{"formula": "monoclinic PdNiK4As4", "sg": "#12", "xc": "HSE06", "remark": "doubtful: the step to a band edge, which was taken from another method's bands, may not hold here", "calculated smallest direct gap [eV]": 1.331}
{"formula": "beta-beryllium monoxide", "xc": "PBE", "lowest optical-branch frequency at the BZ center (negative for an imaginary mode) [1/cm]": 187.0, "average high-frequency dielectric constant": 3.019, "measured": "BeO (P63mc): electronic permittivity 2.9 (from n squared)"}
{"formula": "hexagonal W2TaN3", "sg": "#187", "xc": "PET-OMAD-S (machine-learned potential)", "Hill-averaged shear modulus GH [GPa]": 144.4, "VRH-averaged elastic modulus E [GPa]": 380.4, "C11 [GPa]": 549.2, "C12 [GPa]": 206.8, "C13 [GPa]": 253.7, "C33 [GPa]": 603.9}
{"formula": "Ge2SeTe", "sg": "Cm", "case": "+2% biaxial strain in the (010) plane", "xc": "GLLB-SC", "CBM effective mass [mₑ]": 0.28}
{"formula": "WC-type vanadium(III) nitride", "xc": "WC", "remark": "doubtful", "near-Fermi-level density of states (DOS, window half-width ≈ 0.2 eV) [states/eV per atom]": 0.148}
{"formula": "orthorhombic Fe6ZrSi6", "sg": "#65", "case": "+2.25% uniaxial strain along [1-100]", "xc": "PBE", "remark": "doubtful", "net magnetization [μB/atom]": 0.0}
{"formula": "rhombohedral dibismuth tritelluride", "sg": "#166", "case": "+0.8% biaxial strain in the (0001) plane", "xc": "GFN1-xTB (tight binding)", "remark": "without LO-TO splitting", "highest phonon wavenumber at q = 0 (without LO–TO splitting) [1/cm]": 173, "measured": "unstrained Bi2Te3 (tetradymite, R-3m): highest zone-centre phonon 134 cm⁻¹ (Raman spectroscopy)"}
{"formula": "cubic GaLiCs2Cl6", "sg": "#225", "xc": "PBEsol", "Poisson's ratio (Hill)": 0.275, "polycrystalline P-wave velocity [km s⁻¹]": 3.456, "transverse acoustic velocity vT in polycrystalline form [km s⁻¹]": 1.926, "elastic Debye temperature θD [K]": 217.8}
{"formula": "4H-BaRuO3", "sg": "P63/mmc", "case": "+3% biaxial strain in the (0001) plane, other dimensions held", "xc": "PBEsol", "remark": "doubtful", "near-Fermi-level density of states (DOS, window half-width ≈ 0.4 eV) [states/eV per atom]": 0.627, "E_strain [meV atom⁻¹]": 21.00}
{"formula": "ferroelectric lithium metatantalate", "case": "-1.5% biaxial strain in the (0001) plane", "xc": "PBEsol", "(0001) out-of-plane strain [%]": 0.966}
{"formula": "rhombohedral AlGaScInS6", "sg": "#146", "xc": "PBE", "remark": "doubtful", "mh* (harmonic average over directions) [mₑ]": 0.990}
{"formula": "gamma′-PdFe3N", "case": "on the lattice of Fe3NiN", "xc": "PBEsol", "near-Fermi-level density of states (DOS, window half-width ≈ 0.2 eV) [states/eV per atom]": 0.942, "spin polarisation in the vicinity of the Fermi level [%]": -39.74, "maximum spin magnetic moment on a single atom [μ_B]": 2.164}